When Fe2 Mg1 P1 Si1 in I4mm, No. 107 is calculated with r²SCAN+rVV10, the near-Fermi-level density of states (DOS, window half-width ≈ 0.2 eV) is 0.712 states/eV per atom. We ran B3LYP+SOC on Cd1 Cl2 F2 Rb2 in I4/mmm, No. 139 (remark: without LO-TO splitting) and found that its highest optical phonon frequency at Γ is 276 cm^-1. We ran HSE06 on Li1 Sb1 Sr1 in P-6m2, No. 187 (on the lattice of SrLiBi) and found that its mean nearest-neighbour distance is 3.033 angstrom and its average distance from the Sb site to its 3 nearest neighbors is 2.753 angstrom. We ran TM on As4 Ca3 P2 Sr3 in P-62m, No. 189 and found that its mixing energy relative to Ca3As2P and Sr3As2P in the P-62m structure is 12.52 meV atom⁻¹. When Nb1 Ti1 Zn2 in P4/mmm, No. 123 is calculated with WC, the near-Fermi-level density of states (DOS, window half-width ≈ 0.2 eV) is 0.693 states/eV per atom and the avg. Fermi velocity v_F is 3.759 10⁵ m/s. We ran LDA on Ir1 Nb1 Si1 in F-43m, No. 216 and found that its volume per atom is 17 Å3/atom. Experiment gives Ir1 Nb1 Si1 (Pnma) a volume of 14.76 Å³/atom (diffraction). We ran AM05 on W3TiN4 in P3m1 and found that its calculated E_gap is 0.0 eV. When C1 N1 Ta2 V2 in P3m1, No. 156 is calculated with PET-OMAD-S (machine-learned potential), the C44 is 64.79 GPa, the Poisson's ratio (Voigt–Reuss–Hill average) is 0.326, the polycrystalline P-wave velocity is 5.606 km s⁻¹, the S-wave velocity of the polycrystalline material is 2.847 km s⁻¹ and the Debye temperature from elastic wave velocities is 415.6 K. We ran PBEsol on I4 In2 Sr1 in C2/m, No. 12 (at 1 GPa) (remark: without LO-TO splitting) and found that its highest optical phonon frequency at Γ is 138 cm^-1. When In2Al2SbAs3 in P-4m2 is calculated with HSE06, the volume per atom is 27 Å3/atom. When O1 S1 Y1 in Cmce, No. 64 is calculated with PBEsol, the volume per atom is 16 Å3/atom. We ran r2SCAN on As1 Ba1 Fe2 P1 in I4mm, No. 107 (+0.75% uniaxial strain along [100]) (remark: without LO-TO splitting) and found that its highest optical phonon frequency at Γ is 416 cm^-1. When Li1 N1 O4 Zn1 in I-4, No. 82 is calculated with r²SCAN+rVV10, the heat of formation is -1.0 eV per atom. When Hf5 Ni3 in P4/mmm, No. 123 is calculated with PBEsol, the heat of formation is -0.3 eV per atom. We ran SevenNet-0 (machine-learned potential) on Mg1 O4 Ru1 in Pnc2, No. 30 (+0.8% biaxial strain in the (001) plane) and found that its volume per atom is 11 Å3/atom. When Co1 Ge1 Sn1 in F-43m, No. 216 is calculated with HISS, the near-Fermi-level density of states (DOS, window half-width ≈ 0.2 eV) is 0.390 states/eV per atom and the avg. Fermi velocity v_F is 7.992 10⁵ m/s.